We ran r2SCAN+rVV10 on GaNi9Ge2 [P-3m1] and found that its theoretical band gap is 0.00 eV.
When Pt4SrO8 [R-3m] (cell parameters taken from SrNi4O8) is calculated with DFT-HSE06, the theoretical band gap is 0.00 eV.
When cesium graphite [P6/mmm] is calculated with DFT-PBEsol, the theoretical band gap is 0.00 eV. In experiments on CsC8 (phase not stated), the band gap is 0 eV (a metal, no gap).
When Mg3Cd3S4Se2 [P3m1] is calculated with DFT-HSE06, the theoretical band gap is 2.78 eV.
We ran mBEEF on gamma-Ge3N4 [Fd-3m] and found that its theoretical band gap is 2.62 eV.
When BiYNa2Te3Se [Pm] ((010)-plane biaxial strain: -2%) is calculated with TASK, the theoretical band gap is 2.49 eV.
When Ru3Sb [P6_3/mmc] is calculated with WC, the theoretical band gap is 0.00 eV.
We ran DFT-r2SCAN on MoRu4Nb3 [P4/mmm] (cell parameters taken from Nb3W4Mo) and found that its theoretical band gap is 0.00 eV.
When alpha-nitrogen (N) is calculated with vdW-DF-cx, the theoretical band gap is 6.96 eV. Measurements on N2 (Pa-3) find an optical gap of 8.5 eV (film, 6 K, VUV absorption).
When In2Al3As4Bi [R3m] is calculated with DFT-HSE06, the theoretical band gap is 0.36 eV.
We ran vdW-DF3-opt1 on ordered Cs1.5Na0.5Mo0.5W0.5O4 [P3m1] ((0001)-plane biaxial strain: +0.5%) and found that its theoretical band gap is 4.57 eV.
We ran MS1 on InB3N4 [Cm] ((001)-plane biaxial strain: -1%) and found that its theoretical band gap is 0.77 eV.
When SnHgAu2Te4 [I-42m] is calculated with DFT-HSE06, the theoretical band gap is 0.00 eV.
We ran revM11 on Al3NAs2 [I-4m2] (+4.5% biaxial strain in the (001) plane) and found that its theoretical band gap is 6.24 eV.
When ZrBaAs2O8 [C2/m] is calculated with HSE12+SOC, the theoretical band gap is 6.37 eV.
We ran DFT (LDA) on L21 GaMnCo2 (uniaxial ε_[110] = +1.6%, ε⊥ = 0) and found that its theoretical band gap is 0.00 eV. Measurements on unstrained GaMnCo2 (Fm-3m) find a band gap of 0 eV (a metal, no gap).
When SnHgCuAgS4 [I-4] ((100)-plane biaxial strain: +1.5%) is calculated with r2SCAN+D3(BJ), the theoretical band gap is 0.00 eV.
When ordered Cd0.5Zn0.5PbSb2 [I-4] is calculated with TM, the theoretical band gap is 0.00 eV.
When RuRhPt2Al4 [P4mm] is calculated with WC, the theoretical band gap is 0.00 eV.
When ordered SnHg2Se2.5Te0.5 [P3m1] is calculated with DFT-HSE06, the theoretical band gap is 0.00 eV.
We ran DFT-HSE06 on MgAgSb [P63mc] and found that its theoretical band gap is 0.00 eV. When MgAgSb (I-4c2) is measured, the band gap is 0.16 eV (estimate from experiment).
When Sn3AgAu4 [Pmm2] (uniaxial ε_[001] = +2%, ε⊥ = 0) is calculated with DFT-HSE06, the theoretical band gap is 0.00 eV.
We ran GW (G0W0 from HSE06) on Ga2AlP2Sb [Cm] ((100)-plane biaxial strain: +1%) and found that its theoretical band gap is 1.77 eV.
When ordered CdS0.5Se0.5 [Pmn2_1] is calculated with DFT-HSE06, the theoretical band gap is 1.73 eV.